First-principles data

1. orthorhombic LaScO3 (Pnma): r2SCAN meta-GGA atomic volume 13 Å³/atom; vs experiment: volume = 13.31 Å³/atom (diffraction)
2. KZnNiF7 (Imma): r2SCAN meta-GGA calculated bandgap 1.4 eV
3. NaPt2PbSb (P4/nmm): r2SCAN meta-GGA atomic volume 24 Å³/atom
4. Rb3Mn2F9 (C2), bands: r2scan: r2SCAN meta-GGA energy width W of the d bands nearest the Fermi level 2.33 eV, largest hopping integral in the frontier d bands 0.164 eV, energy spread of the frontier d-orbital levels 1.84 eV
5. Mn2CrCl6 (C2/m): r²SCAN+U E_f -1.5 eV atom⁻¹
6. RbLi4F5 (I-4): r²SCAN0 atomic volume 12 Å³/atom
7. yttrium orthoaluminate (Imma): r2SCAN meta-GGA ρ 5.38 g/cm3, formation energy ΔEcp relative to the most competing phases 25 meV per atom, energy of cohesion 6.86 eV atom⁻¹; vs experiment: YAlO3 (orthorhombic perovskite, Pnma): density = 5.35 g/cm³
8. Li8Fe3N6 (Ibam): r2SCAN meta-GGA E_f -0.5 eV atom⁻¹
9. KFeO2 (Pna21): a learned potential, on a structure that the potential relaxed and DFT didn't V_MLIP (MLIP-relaxed geometry, not DFT-relaxed) 15.85 Å³/atom, E_f (MLIP energy and geometry, not DFT-relaxed) -1.809 eV atom⁻¹, ΔE_MLIP vs. competing phases (MLIP-relaxed, not DFT-relaxed) 7 meV per atom; vs experiment: KFeO2 (Pbca): volume = 15.55 Å³/atom (diffraction), formation enthalpy = -691 kJ/mol (298 K, thermochemical tables)
10. dicalcium nitride (R-3m): r²SCAN+rVV10 E_f -0.9 eV atom⁻¹
11. LiYbAs (Pnma): r²SCAN+rVV10 magnetization M 0.0 μB/atom
12. MgNb2N4 (Cc): r2SCAN meta-GGA magnetization M 0.0 μB/atom